* Ag3NbS4 (space group P-43m): DFT-PBEsol (remark: doubtful) lattice thermal conductivity at 300 K, averaged over x, y and z 3.965 W/m·K, directionally averaged lattice thermal conductivity at 300 K without isotope scattering 3.982 W/m·K
* magnesium beryllium oxide (Mg$_3$BeO$_4$) (space group P6$_3$mc): DFT-PBEsol lattice thermal conductivity at 300 K, averaged over x, y and z 28.16 W/m·K, κ$_L$ (⊥ c, 300 K) 25.24 W/m·K, κ$_L$,c(300 K) 33.98 W/m·K, directionally averaged lattice thermal conductivity at 300 K without isotope scattering 29.06 W/m·K
* magnesium mercury zinc telluride (MgHgZn$_3$Te$_5$) (space group R3m): DFT-r2SCAN (remark: doubtful: two programs disagree under PBEsol) lattice thermal conductivity at 300 K, averaged over x, y and z 2.705 W/m·K, κ$_L$,c(300 K) 1.285 W/m·K, directionally averaged lattice thermal conductivity at 300 K without isotope scattering 2.773 W/m·K
* potassium copper selenide (KCu$_3$Se$_2$) (space group P$\bar{3}$m1): DFT-r2SCAN lattice thermal conductivity at 300 K, averaged over x, y and z 0.874 W/m·K, κ$_L$ (⊥ c, 300 K) 1.015 W/m·K, κ$_L$,c(300 K) 0.593 W/m·K, directionally averaged lattice thermal conductivity at 300 K without isotope scattering 0.877 W/m·K
* scandium aluminum nitride (Sc$_2$AlN$_3$) (space group P$\bar{3}$m1), biaxial ε$_∥$ = +2.4%, (0001) plane: PET-OMat-S (machine-learned potential) lattice thermal conductivity at 300 K, averaged over x, y and z 10.74 W/m·K, κ$_L$ (⊥ c, 300 K) 10.07 W/m·K, κ$_L$,c(300 K) 12.08 W/m·K, directionally averaged lattice thermal conductivity at 300 K without isotope scattering 10.74 W/m·K
* magnesium lead selenide (MgPb$_2$Se$_3$) (space group P$\bar{3}$m1): PET-OMat-S (machine-learned potential) lattice thermal conductivity at 300 K, averaged over x, y and z 0.841 W/m·K, κ$_L$ (⊥ c, 300 K) 0.834 W/m·K, κ$_L$,c(300 K) 0.853 W/m·K, directionally averaged lattice thermal conductivity at 300 K without isotope scattering 0.842 W/m·K
* AlSb (aluminum antimonide), uniaxial strain ε = -1% along [111]: PET-OMat-S (machine-learned potential) lattice thermal conductivity at 300 K, averaged over x, y and z 37.58 W/m·K, κ$_L$ (⊥ c, 300 K) 37.64 W/m·K, κ$_L$,c(300 K) 37.46 W/m·K, directionally averaged lattice thermal conductivity at 300 K without isotope scattering 38.49 W/m·K [experimental value: AlSb (F-43m): thermal conductivity 60 W/(m K) (298 K, undoped); unstrained AlSb (F-43m): thermal conductivity 0.56 W/(cm K), thermal conductivity 57 W/(m K) (300 K, handbook value)]
* magnesium zinc nitride (Mg$_2$ZnN$_2$) (space group I4/mmm), uniaxial strain ε = +2% along [100]: PET-OMAD-S (machine-learned potential) lattice thermal conductivity at 300 K, averaged over x, y and z 11.54 W/m·K, κ$_L$ (⊥ c, 300 K) 10.75 W/m·K, κ$_L$,c(300 K) 13.13 W/m·K, directionally averaged lattice thermal conductivity at 300 K without isotope scattering 12.20 W/m·K
* InGaAl2N4 (space group R3m): PET-MAD-S 1.6 (machine-learned potential) lattice thermal conductivity at 300 K, averaged over x, y and z 68.63 W/m·K, κ$_L$ (⊥ c, 300 K) 89.86 W/m·K, directionally averaged lattice thermal conductivity at 300 K without isotope scattering 70.69 W/m·K
* Al$_5$AsSb$_4$ (space group R3m), biaxial ε$_∥$ = -1.6%, (0001) plane: PET-MAD-S 1.6 (machine-learned potential) lattice thermal conductivity at 300 K, averaged over x, y and z 30.55 W/m·K, κ$_L$ (⊥ c, 300 K) 33.12 W/m·K, directionally averaged lattice thermal conductivity at 300 K without isotope scattering 31.08 W/m·K
* AlN (aluminum nitride): PET-OMat-S+D3(BJ) (machine-learned potential) lattice thermal conductivity at 300 K, averaged over x, y and z 315.2 W/m·K, κ$_L$ (⊥ c, 300 K) 323.6 W/m·K, κ$_L$,c(300 K) 298.2 W/m·K, directionally averaged lattice thermal conductivity at 300 K without isotope scattering 315.6 W/m·K [experimental value: thermal conductivity 285 W/(m K) (hexagonal), thermal conductivity 170 W/(m K) (manufacturer's data), thermal conductivity 2.85 W/(cm K) (2H)]
* magnesium zinc oxide (MgZnO$_2$) (space group C2/m), at a pressure of 2.5 GPa: DFT-r2SCAN lattice thermal conductivity at 300 K, averaged over x, y and z 11.14 W/m·K, directionally averaged lattice thermal conductivity at 300 K without isotope scattering 11.36 W/m·K
* strontium magnesium arsenide (SrMg$_2$As$_2$) (space group P$\bar{3}$m1): PET-OMAD-S (machine-learned potential) lattice thermal conductivity at 300 K, averaged over x, y and z 6.478 W/m·K, κ$_L$ (⊥ c, 300 K) 6.530 W/m·K, κ$_L$,c(300 K) 6.374 W/m·K, directionally averaged lattice thermal conductivity at 300 K without isotope scattering 6.542 W/m·K
* MgZnSe2 (space group P-4m2), at 6 GPa: DFT-r2SCAN lattice thermal conductivity at 300 K, averaged over x, y and z 11.82 W/m·K, κ$_L$ (⊥ c, 300 K) 12.85 W/m·K, κ$_L$,c(300 K) 9.745 W/m·K, directionally averaged lattice thermal conductivity at 300 K without isotope scattering 12.33 W/m·K
* MgHgSeTe (space group R3m): DFT-r2SCAN (remark: doubtful: two programs disagree under PBEsol) lattice thermal conductivity at 300 K, averaged over x, y and z 2.048 W/m·K, κ$_L$ (⊥ c, 300 K) 2.401 W/m·K, directionally averaged lattice thermal conductivity at 300 K without isotope scattering 2.079 W/m·K
* Mg5ZnO6 (space group R32), +1% biaxial strain in the (0001) plane: DFT-r2SCAN lattice thermal conductivity at 300 K, averaged over x, y and z 27.12 W/m·K, κ$_L$ (⊥ c, 300 K) 20.95 W/m·K, κ$_L$,c(300 K) 39.48 W/m·K, directionally averaged lattice thermal conductivity at 300 K without isotope scattering 27.96 W/m·K